- Ta-Al-Ga compound Ta$_6$AlGa (space group Amm2, #38), 1/1 superlattice: rSCAN volume per atom 17.2 Å^3/atom
- Tl2K2SeS (space group Pmc21), 1 + 1 superlattice: DFT-r2SCAN average distance from Se to its 7 nearest neighbors 3.195 Å
- Yb-Pd-Pt compound YbPd$_2$Pt (space group P4/mmm, #123): DFT-PBEsol (remark: 4f levels left out) calculated VBM–CBM gap 0.00 eV
- strontium iron bismuth nitride (Sr$_2$Fe$_2$Bi$_2$N) (space group C2/m, #12): MGGAC (remark: not the ground state; doubtful: the cells may be in different spin or electronic states, so their differences needn't come from the stated change) net magnetization 0.54 μ_B/atom
- CrGeO$_2$ (space group R-3m, #166): PET-OMat-S (machine-learned potential) Voigt–Reuss–Hill shear modulus 62.10 GPa, VRH-averaged elastic modulus E 161.1 GPa, C$_{11}$ 222.3 GPa, C$_{12}$ 81.53 GPa, C$_{13}$ 60.57 GPa, C$_{33}$ 354.4 GPa
- potassium sodium indium arsenide (KNaIn$_2$As$_2$) (space group Cm, #8), 1/1 superlattice: DFT-HSE06 formation enthalpy -0.46 eV/atom
- A15 GaMo$_3$: DFT-PBEsol formation enthalpy -0.20 eV/atom; vs experiment: formation enthalpy -66.4 kJ/mol (powder, high-temperature direct synthesis calorimetry)
- lutetium oxide bromide, nanosheet, bilayer, 180° twist, Br on top of O: r²SCAN+D4 bilayer binding energy 0.172 J/m2
- yttrium gallium germanide (YGaGe) (space group P2/m, #10), 1/1 superlattice: PET-OMAD-S (machine-learned potential) B$_0$ 71 GPa
- Ti-Ir-Cu compound Ti$_4$IrCu (space group P4/mmm, #123): TM (remark: doubtful: it includes the strain energy of another functional's geometry) formation enthalpy -0.38 eV/atom
- B$_2$AsP (space group P-4m2, #115), 4/4 superlattice: DFT (LDA) volume per atom 12.4 Å^3/atom
- HgAsP (space group Pbcm, #57), 2/2 superlattice: PET-MAD-S 1.6 (machine-learned potential) (remark: doubtful: it relaxed to a cell whose proportions differ from the given one's by over 8%) Voigt–Reuss–Hill shear modulus 9.98 GPa, VRH-averaged elastic modulus E 26.19 GPa, Poisson's ratio (Hill) 0.312, polycrystalline longitudinal sound velocity 2.300 km/s, polycrystalline transverse sound velocity 1.202 km/s, Debye characteristic temperature from elastic data 137.8 K
- hafnium manganese arsenide (HfMn$_2$As$_2$) (space group I4/mmm, #139): PET-OMat-S (machine-learned potential) C$_{44}$ 48.21 GPa, highest zone-center phonon frequency of the computed cell 371.1 cm-1, Poisson's ratio (Hill) 0.351, polycrystalline longitudinal sound velocity 5.054 km/s, polycrystalline transverse sound velocity 2.421 km/s, Debye characteristic temperature from elastic data 328.5 K
- tetragonal BaTiO3 (space group P4mm): MS-PBEl (remark: doubtful) reciprocal of the direction-averaged inverse hole effective mass 1.227 m0
- nickel tin bismuth antimonide (Ni$_4$SnBiSb$_2$) (space group Pmm2, #25), 2/2 superlattice: DFT-PBEsol density of states N(E) averaged over approximately E$_F$ ± 0.4 eV 0.533 states/eV per atom
- yttrium indium nitride (YInN) (space group P3m1, #156), 4/4 superlattice: DFT-r2SCAN volume per atom 18.8 Å^3/atom
- Ir-Pt-Al compound IrPtAl$_2$ (space group R-3m, #166), 2/2 superlattice: v2-sregTM density of states N(E) averaged over approximately E$_F$ ± 0.4 eV 0.451 states/eV per atom
- manganese platinum selenide (MnPtSe$_4$) (space group C2/m, #12): rMGGAC max. atomic spin moment m$_s$ 3.584 μ_B
- boron monoselenide, nanosheet, 2L, parallel orientation, Se eclipsing Se: mBEEF electron affinity 2.98 eV
- SnGeSTe (space group R3m, #160): DFT-r2SCAN formation enthalpy -0.20 eV/atom
- LaYAu2O4 (space group P-3m1), 1 + 1 superlattice: DFT-r2SCAN mass per unit volume 7.921 g/cm³, average nearest-neighbor distance ⟨d$_{NN}$⟩ 2.100 Å, lattice parameter along the a axis 3.720 Å, cell length c 12.00 Å, average distance from Y to its 6 nearest neighbors 2.332 Å, average distance from La to its 6 nearest neighbors 2.397 Å
- cubic perovskite yttrium monoaluminate: DFT-PBEsol highest zone-center phonon frequency of the computed cell 797.1 cm-1, optical transition energy (median) 8.034 eV, Poisson's ratio (Hill) 0.221, polycrystalline longitudinal sound velocity 8.693 km/s, polycrystalline transverse sound velocity 5.203 km/s, Debye characteristic temperature from elastic data 797.2 K; vs experiment: YAlO3 (perovskite structure, Pnma): longitudinal speed of sound 8.12 km/s (polycrystal), transverse speed of sound 4.57 km/s (polycrystal)
- MgFePt2 (space group Pmmm): TPSS net magnetization 0.92 μ_B/atom
- Ta-Nb compound TaNb (space group R-3m, #166): DFT-PBEsol calculated VBM–CBM gap 0.00 eV
- Y2AuPb (space group P21/m): DFT-r2SCAN formation enthalpy -0.84 eV/atom
- IrRh2Ga3 (space group P4/mmm): DFT-PBEsol formation enthalpy -0.61 eV/atom
- PbAt2, sheet, two layers, turned 180°, At over At: HSE12 calculated lowest direct bandgap 2.955 eV
- Au-Cu-Ag-In compound Au$_8$CuAgIn$_2$ (space group Pmmm, #47), 1/1 superlattice: PET-OMat-S (machine-learned potential) volume per atom 18.3 Å^3/atom
- zirconium cobalt nickel germanide (Zr$_2$CoNiGe$_2$) (space group Pmc2$_1$, #26), 1/1 superlattice: SevenNet-0 (machine-learned potential) volume per atom 15.8 Å^3/atom
- Fe3AlSiGe (space group P4/mmm), 1 + 1 superlattice: DFT-r2SCAN mass per unit volume 7.425 g/cm³, average nearest-neighbor distance ⟨d$_{NN}$⟩ 2.397 Å, lattice parameter along the a axis 3.967 Å, cell length c 8.392 Å, average distance from Si to its 8 nearest neighbors 2.404 Å, average distance from Ge to its 8 nearest neighbors 2.404 Å
- Bi$_2$Zn$_2$CaBaH$_2$ (space group Pm, #6), 1/1 superlattice: DFT-PBEsol volume per atom 21.9 Å^3/atom
- zirconium tin sulfide (ZrSnS$_4$) (space group C2/m, #12): r²SCAN+D3(BJ) average distance from Zr to its 6 nearest neighbors 2.577 Å